Q: What does GFN1-xTB (tight binding) give for wurtzite boron arsenide?
A: The volume per atom is 13.1 Å³/atom.
As measured, BAs (F-43m) has a volume of 13.63 Å³/atom (diffraction).

Task: estimate the GGA-PBE result for barium strontium molybdenum oxide (BaSrMo<sub>2</sub>O<sub>6</sub>) [P4/mmm] (-2.4% biaxial strain parallel to (001)).
Answer: volume per atom 12.9 Å³/atom

Task: estimate the PBEsol+D3(BJ) result for lithium copper hydride (LiCuH<sub>2</sub>) [P4/mmm].
Answer: volume per atom 6.7 Å³/atom

Q: What does MACE-MPA-0 (machine-learned potential) give for Cl<sub>2</sub>Cs<sub>2</sub>Ni<sub>3</sub>P<sub>2</sub> [Fmm2] (under 2 GPa)?
A: The volume per atom is 24.2 Å³/atom.